At the r2SCAN meta-GGA level, YMn4Co3O12 in Im-3 shows a magnetic moment per atom of 0.93 μB per atom.
At the DFT (PBEsol) level, NiFe in P2/m shows a magnetic moment per atom of 1.58 μB per atom. Experiment gives NiFe (alloy, Fm-3m) a saturation moment per atom of 1.64 μB (magnetic induction).
According to DFT (PBE), Mn2Fe5Pt in Amm2 has a magnetic moment per atom of 1.91 μB per atom.
According to r2SCAN meta-GGA, La2TiNiO6 in P4/mmm (remark: doubtful) has a magnetic moment per atom of 0.19 μB per atom.
At the r2SCAN meta-GGA level, MnMoP2 in P-6m2 (under 3 GPa) shows a magnetic moment per atom of 0.00 μB per atom.
According to DFT (PBEsol), CaVCl5 in C2/c has a magnetic moment per atom of 0.29 μB per atom.
According to HSE06 hybrid DFT, a sheet of VSn2PtS8 (+0.8% biaxial strain in its plane) has a magnetic moment per atom of 0.08 μB per atom.
According to LDA+U, RbMnBr3 in P63/mmc (spins alternating (0001) planes) has a magnetic moment per atom of 0.00 μB per atom.
According to DFT (PBEsol), EuTe (europium(II) telluride) in Fm-3m has a magnetic moment per atom of 3.48 μB per atom.
According to DFT (PBEsol), NiAuCo2In2 in P3m1 has a magnetic moment per atom of 0.28 μB per atom.
According to DFT-LDA, GaVCGe in P3m1 (under 3 GPa) (remark: doubtful) has a magnetic moment per atom of 0.09 μB per atom.
At the DFT (PBE) level, MnFePtNi in Pmm2 (+2% biaxial strain in the (010) plane) (remark: doubtful) shows a magnetic moment per atom of 0.00 μB per atom.
According to DFT (PBE), Fe2O3 (iron sesquioxide) in R-3c (uniaxially strained by -3% along [0001], zero transverse strain) has a magnetic moment per atom of 0.40 μB per atom. Measurements on unstrained Fe2O3 (α (hematite), R-3c) find a saturation moment per atom of 0.002 μB (in a saturating field, along perpendicular to [111], weak ferromagnetic moment of canted antiferromagnet).
According to DFT (PBEsol), a two-dimensional crystal of MnFeSSe (remark: doubtful) has a magnetic moment per atom of 0.30 μB per atom.
According to HSE06 hybrid DFT, VFeTiO5 in Cm has a magnetic moment per atom of 0.00 μB per atom.
According to revTPSS, InNi3 in Cmmm (using the PdNi3 cell parameters) has a magnetic moment per atom of 0.13 μB per atom.
According to r2SCAN+rVV10, Mn2STe in Pm (+1.5% uniaxial strain along [100], other dimensions held) has a magnetic moment per atom of 0.00 μB per atom.
According to r2SCAN meta-GGA, LiSrMnF6 in Cc has a magnetic moment per atom of 0.45 μB per atom.
At the r2SCAN+rVV10 level, MnFeSe2 in P-4m2 shows a magnetic moment per atom of 1.02 μB per atom.
At the HSE06 hybrid DFT level, Fe2SbTe in P-6m2 shows a magnetic moment per atom of 1.12 μB per atom.
According to DFT (PBEsol), CoZnO3 in R-3 (uniaxially strained by +1% along [0001], zero transverse strain) has a magnetic moment per atom of 0.20 μB per atom.
At the r2SCAN meta-GGA level, Rb2CoP2O7 in Cc shows a magnetic moment per atom of 0.00 μB per atom.
According to PBE+U, Sr3Ga2CrO8 in P21 has a magnetic moment per atom of 0.00 μB per atom.
According to PBE+U, Li2MoNi3O8 in P63mc has a magnetic moment per atom of 0.29 μB per atom.